DFT results

Li2Ba2(SO4)3 (P213) / HSE06 / magnetization M: 0.00 μB/atom
ordered Zr0.5Ti0.5O2 (P21) / HSE06 / calculated E_gap: 4.15 eV [measured: Zr0.5Ti0.5O2 (alloy, Pbcn): band gap = 3.65 eV (diffuse reflectance at room temperature)]
Be2SiTe4 (101) (I-4) / r²SCAN+rVV10 (remark: may be polar) / surface energy σ: 0.65 J/m²
TaNbO2I4 (P1) / r²SCAN+D4 / D_calc: 6.14 g/cm3 / E_hull (compound itself excluded from the hull): 27 meV/atom